DFT results

formula  symmetry  case  expt.  method  remark  cell volume per atom [Å³/atom]
orthorhombic Ga4BPAs4  No. 44  +1% (100) biaxial strain  -  hybrid DFT (HSE06)  -  21
tetragonal Hf3Ni4  No. 139  -  -  MACE-MPA-0 (machine-learned potential)  -  16
rhombohedral Ca3Ni8Ga  No. 160  under 5 GPa  -  DFT-PBEsol  -  13
tetragonal lithium orthothiostannate  No. 121  -  -  DFT (r2SCAN)  -  22
tetragonal Bi2OTe2  No. 129  under 2 GPa  -  PET-MAD-S 1.6+D3(BJ) (machine-learned potential)  -  27
18R-SnSe2  R-3m  -  SnSe2 (P-3m1): volume = 25.74 Å³/atom (diffraction)  rev-vdW-DF2  -  26
tetragonal Mo3Cr2C2N3  No. 107  -  -  DFT-PBEsol  -  9
rhombohedral zirconium disulphide  No. 166  -  -  vdW-DF-C09  -  22
tetragonal La2BiAs  No. 123  under 1.5 GPa  -  DFT-PBEsol  -  31
rhombohedral In2Au2Al3Sb7  No. 160  -  -  PET-OMat-S (machine-learned potential)  -  32
orthorhombic TaRhCoPt  No. 47  +1% [001] uniaxial strain  -  DFT-PBEsol  -  14
hexagonal LaAu  No. 194  -  -  HSE12s+SOC  -  31
tetragonal ZnPb4S2Se3  No. 119  -  -  DFT-PBEsol  -  33
cubic MnFe7  No. 225  -  -  SevenNet-l3i5 (machine-learned potential)  -  11
hexagonal tungsten monocarbide  No. 187  +1.5% (11-20) biaxial strain  unstrained WC (P-6m2): volume = 10.32 Å³/atom (diffraction)  DFT-PBEsol  -  11
tetragonal V4MoGe3  No. 140  -  -  PET-MAD-S 1.6 (machine-learned potential)  -  14
orthorhombic V2MnGa  No. 40  -  -  MACE-MPA-0 (machine-learned potential)  -  13
cubic Sr2MoCdO6  No. 225  -  -  DFT (r2SCAN)  -  14
hexagonal In2ZrC  No. 194  -  -  DFT (LDA)  -  18
tetragonal Cs2InCl5  No. 123  -0.5% [100] uniaxial strain  -  hybrid DFT (HSE06)  -  37
monoclinic C6H3Cl3  No. 15  -  -  PET-OMAD-S+D3(BJ) (machine-learned potential)  -  14
monoclinic C38H22  No. 14  -  volume = 10.64 Å³/atom (173 K, diffraction)  HSE06+D3(BJ)  doubtful: the cell isn't fully relaxed  10
tetragonal EuMnAlIn2  No. 123  -  -  PET-OMat-S (machine-learned potential)  -  24
monoclinic GaAl3N2As2  No. 8  -1% (010) biaxial strain  -  DFT (r2SCAN)  -  15
hexagonal ZrWN2  No. 174  -1% (0001) biaxial strain  -  DFT-PBEsol  -  11
In5Ga3Te4Se4  P3m1  -1.5% biaxial strain in the (0001) plane  -  HSE06+D3  -  30
Cd4ZnSTeSe3  C2  +1.6% uniaxial strain along [010]  -  PET-OMAD-S (machine-learned potential)  -  27
tetragonal Mn6ZnSnN2  No. 123  -  -  MS1  doubtful  13
famatinite-type In3GaAs4  I-42m  -  -  DFT-PBEsol  -  27
NiW8  I4/mmm  -  -  SG4  -  15
monoclinic In3GaAl2N6  No. 6  ordering with Pm symmetry, 38% of pairs unlike  -  DFT (r2SCAN)  -  13
orthorhombic SrAu2SnSe4  No. 23  -  -  DFT-PBEsol  -  27